DFT results

When Sc2ZnAl (space group P4/mmm, No. 123) is calculated with HSE06 hybrid DFT, the computed energy band gap is 0.00 eV.

When TiPtCuIn (space group F-43m) (on the lattice of TiNiCuIn) is calculated with DFT-LDA, the computed energy band gap is 0.00 eV.

When Ti2VGeSi5 (space group C2, No. 5) is calculated with r2SCAN meta-GGA, the mean bond length between the V site and its 10 nearest neighbours is 2.643 Å.

When Pd2AuIn2 (space group P3m1, No. 156) is calculated with DFT-LDA, the E_f is -0.38 eV atom⁻¹.

When Li2CaPbBr6 (space group R3, No. 146) is calculated with DFT-LDA, the mh* (harmonic average over directions) is 1.620 mₑ.

We ran r2SCAN meta-GGA on Rb2PtP2 (space group Cmcm) and found that its mass per unit volume is 4.889 g/cm^3, its nearest-neighbor distance averaged over all atoms is 2.717 Å, its unit-cell parameter a is 6.557 Å, its b-axis lattice constant is 14.34 Å, its c lattice constant is 6.182 Å and its average distance from the Rb site to its first coordination shell is 3.676 Å.

We ran PET-MAD-S 1.6 (machine-learned potential) on ZnCd2Ge3As6 (space group C2, No. 5) and found that its aggregate shear-wave velocity VS is 2.346 km/s and its Debye temperature from elastic constants is 268.4 K.

We ran MS0 on Ba2Te2SeS (space group P1, No. 1) (-1.2% biaxial strain in the (001) plane) and found that its ΔE vs. the undeformed cell is 2.285 meV atom⁻¹ and its average of the two in-plane principal stresses (tension taken as positive) is -0.769 GPa.

We ran GGA-PBEsol on LaSn2 (space group P-3m1, No. 164) and found that its DOS within ~0.2 eV of EF is 0.707 states/eV per atom, its avg. Fermi velocity vF is 5.265 10⁵ m/s, its free-carrier plasma energy averaged over all directions is 4.917 eV, its Drude ħω_p (ab-plane component) is 5.296 eV, its Drude ħω_p (c-axis component) is 4.054 eV and its direction-averaged resistivity scaling figure of merit (ρ0λ) is 13.42 10⁻¹⁶ Ω m².

When RbLiBr2 (space group P4/nmm) is calculated with r2SCAN meta-GGA, the E_f is -1.95 eV atom⁻¹.

We ran AM05 on germanium disulfide (space group P3_121, No. 152) and found that its computed minimum direct band gap is 1.969 eV.

When Ti2MoSi6 (space group C222, No. 21) is calculated with mBEEF, the computed energy band gap is 0.00 eV.

Experimentally, CdS (F-43m) has a highest zone-centre phonon of 246 cm⁻¹ (film, 4.1 nm, 100 K, in situ resonant Raman). We ran r2SCAN meta-GGA on wurtzite cadmium sulfide (space group P6_3mc, No. 186) (+1% uniaxial strain along [11-20]) (remark: without LO-TO splitting) and found that its ω_max(Γ) is 296 cm-1.

We ran r2SCAN meta-GGA on Al4P3As (space group I-42m, No. 121) (-1.2% uniaxial strain along [001]) (remark: without LO-TO splitting) and found that its ω_max(Γ) is 437 cm-1.

We ran M11-L on NaGeAs (space group P6_3mc, No. 186) and found that its me* is 0.31 mₑ.

We ran DFT-LDA on Pb2GeSn (space group Pmm2, No. 25) and found that its lowest zone-center optical phonon frequency (negative if imaginary) is 22.63 cm-1.

Experiment gives unstrained Bi2O3 (Pccn) a volume of 17.62 Å³/atom (293 K, diffraction). When ε-Bi2O3 (space group Pccn) (-3% biaxial strain in the (100) plane) is calculated with GGA-PBEsol, the mean atomic volume is 17.1 A^3/atom.

When Ti3VO6 (space group R3) is calculated with TASK, the DOS within ~0.4 eV of EF is 0.388 states/eV per atom, the spin polarisation near the Fermi level is -51.14 % and the largest single-site spin moment (m_max) is 2.326 Bohr magnetons.

When CaCo3ZnAl (space group P2/m, No. 10) is calculated with PET-OMat-S (machine-learned potential), the bulk modulus B is 93 GPa.

We ran GGA-PBEsol on Rb2KTeH (space group P4/mmm) and found that its E_f is -0.68 eV atom⁻¹.

When CdGdPtGe2 (space group F222, No. 22) is calculated with SevenNet-l3i5 (machine-learned potential), the mean atomic volume is 20.2 A^3/atom.

When perovskite cadmium metastannate is calculated with r2SCAN meta-GGA, the mean atomic volume is 12.1 A^3/atom.

When Lu6TeO12 (space group R-3, No. 148) is calculated with GGA-PBEsol, the E_f is -3.16 eV atom⁻¹.

In experiments on RbH (Fm-3m), the optical gap is 4.91 eV (at an unstated temperature, by optical transmission). When NaCl-type rubidium hydride is calculated with GW (G0W0@r2SCAN), the computed energy band gap is 5.37 eV.